First-principles data

Nb1 S3 Se1 W1 (space group P3m1) | DFT (LDA) | D(E) averaged from about 0.2 eV below to about 0.2 eV above E_F: 0.461 states/eV per atom
delta′-niobium(III) nitride | r2SCAN+rVV10 | D(E) averaged from about 0.2 eV below to about 0.2 eV above E_F: 0.268 states/eV per atom | avg. Fermi velocity v_F: 4.728 10⁵ m/s
NbSe2, sheet, +0.5% uniaxial strain in its plane, at right angles to a shortest lattice vector | DFT-PBEsol | D(E) averaged from about 0.2 eV below to about 0.2 eV above E_F: 0.902 states/eV per atom
Mn1 Pd2 Sb1 (space group Fm-3m), same cell size and shape as MnNi2Sb | DFT-PBEsol | D(E) averaged from about 0.2 eV below to about 0.2 eV above E_F: 0.433 states/eV per atom | avg. Fermi velocity v_F: 5.803 10⁵ m/s | spin polarization P close to the Fermi level: -17.67 % | elastic constant C11: 324.2 GPa | elastic constant C12: 362.4 GPa | elastic constant C44: 150.5 GPa
hcp Ni (space group P63/mmc) | DFT-PBE | D(E) averaged from about 0.2 eV below to about 0.2 eV above E_F: 2.075 states/eV per atom | avg. Fermi velocity v_F: 2.056 10⁵ m/s | spin polarization P close to the Fermi level: -83.33 % | Hill-averaged shear modulus G_H: 76.45 GPa | VRH Young's modulus: 202.9 GPa | maximum site-projected spin moment: 0.604 μB [experiment: Ni (Fm-3m): shear modulus = 78 GPa (approximate value), Young's modulus = 210 GPa (approximate), ordered moment = 0.6 μB (for Ni, reduced to saturation at 0 K)]
L21 Ru2FeSn, under biaxial strain of +1.2% in the (001) plane | DFT-PBEsol | D(E) averaged from about 0.2 eV below to about 0.2 eV above E_F: 0.660 states/eV per atom | avg. Fermi velocity v_F: 3.395 10⁵ m/s | spin polarization P close to the Fermi level: 55.07 % | maximum site-projected spin moment: 3.078 μB | E_strained − E_unstrained: 3.701 meV atom⁻¹ | average of the two in-plane principal stresses (tension taken as positive): 3.574 GPa [experiment: Ru2FeSn (Fm-3m): ordered moment = 3.16 μB (for Fe, at 15 K, by neutron diffraction, on a powder)]
Al6 Ta1 Ti2 (space group C222), pressurized to 5 GPa | DFT-PBEsol | D(E) averaged from about 0.2 eV below to about 0.2 eV above E_F: 1.068 states/eV per atom
copper antimony diselenide (space group R3m) | DFT (LDA) | D(E) averaged from about 0.2 eV below to about 0.2 eV above E_F: 0.464 states/eV per atom
ZrSnTe4 (space group P-3m1) | rVV10 | D(E) averaged from about 0.2 eV below to about 0.2 eV above E_F: 0.410 states/eV per atom
ordered W0.5Mo0.5Si2 (space group C2/m), under biaxial strain of +2% in the (001) plane | DFT-PBE | D(E) averaged from about 0.2 eV below to about 0.2 eV above E_F: 0.105 states/eV per atom
FeCo9 (space group Amm2), -3% uniaxial strain along [010], other dimensions held | DFT-PBE | D(E) averaged from about 0.2 eV below to about 0.2 eV above E_F: 0.922 states/eV per atom | spin polarization P close to the Fermi level: -62.26 % | maximum site-projected spin moment: 2.441 μB | E_strained − E_unstrained: 11.88 meV atom⁻¹ | uniaxial stress σ (positive in tension): -12.14 GPa
nickel monosilicide (space group P63/mmc) | DFT-PBEsol | D(E) averaged from about 0.2 eV below to about 0.2 eV above E_F: 0.443 states/eV per atom | avg. Fermi velocity v_F: 7.182 10⁵ m/s
Nb1 S4 W1, 2D sheet | AM05 | D(E) averaged from about 0.2 eV below to about 0.2 eV above E_F: 0.456 states/eV per atom
MgGePSb (space group R3m) | DFT-r2SCAN | D(E) averaged from about 0.2 eV below to about 0.2 eV above E_F: 0.538 states/eV per atom
Nb3 Zr1 (space group Cmmm), under biaxial strain of -2.4% in the (001) plane | DFT-PBEsol | D(E) averaged from about 0.2 eV below to about 0.2 eV above E_F: 1.536 states/eV per atom | avg. Fermi velocity v_F: 3.595 10⁵ m/s | E_strained − E_unstrained: 7.211 meV atom⁻¹ | average of the two in-plane principal stresses (tension taken as positive): -3.013 GPa
palladium | WC | D(E) averaged from about 0.2 eV below to about 0.2 eV above E_F: 2.137 states/eV per atom | avg. Fermi velocity v_F: 2.942 10⁵ m/s
aluminium, +1% [111] uniaxial strain | revPBE | D(E) averaged from about 0.2 eV below to about 0.2 eV above E_F: 0.387 states/eV per atom | avg. Fermi velocity v_F: 15.18 10⁵ m/s
C1 O1 Zr2 (space group R-3m) | revTPSS | D(E) averaged from about 0.2 eV below to about 0.2 eV above E_F: 0.293 states/eV per atom | avg. Fermi velocity v_F: 6.929 10⁵ m/s
C2 Ge2 Si3 Zr1 (space group P3m1) | DFT (LDA) | D(E) averaged from about 0.2 eV below to about 0.2 eV above E_F: 0.373 states/eV per atom
Au2 P1 Pb1 Sb1 (space group Amm2), biaxially strained by +4.5% in the (001) plane, cell otherwise fixed | DFT-PBE | D(E) averaged from about 0.2 eV below to about 0.2 eV above E_F: 0.482 states/eV per atom | E_strained − E_unstrained: 35.33 meV atom⁻¹ | average of the two in-plane principal stresses (tension taken as positive): 4.092 GPa
cubic perovskite BaNbO3, biaxially strained by -3% in the (001) plane, cell otherwise fixed | AM05 | D(E) averaged from about 0.2 eV below to about 0.2 eV above E_F: 0.222 states/eV per atom
Co1 Fe1 (space group P-6m2), same cell size and shape as FePd | PW91 | D(E) averaged from about 0.2 eV below to about 0.2 eV above E_F: 1.956 states/eV per atom | avg. Fermi velocity v_F: 1.781 10⁵ m/s | spin polarization P close to the Fermi level: -83.74 % | maximum site-projected spin moment: 2.870 μB [experiment: unstrained Fe0.5Co0.5 (alloy): ordered moment = 2.9 μB (for Fe, neutron diffraction)]
Co1 Ru2 (space group C2/c), same cell size and shape as Ru2Rh | optB88-vdW | D(E) averaged from about 0.2 eV below to about 0.2 eV above E_F: 1.246 states/eV per atom | spin polarization P close to the Fermi level: -8.63 % | maximum site-projected spin moment: 1.135 μB
Co3 Pd1 (space group P-6m2) | DFT-PBE | D(E) averaged from about 0.2 eV below to about 0.2 eV above E_F: 1.044 states/eV per atom | avg. Fermi velocity v_F: 2.917 10⁵ m/s | spin polarization P close to the Fermi level: -69.83 % | maximum site-projected spin moment: 1.774 μB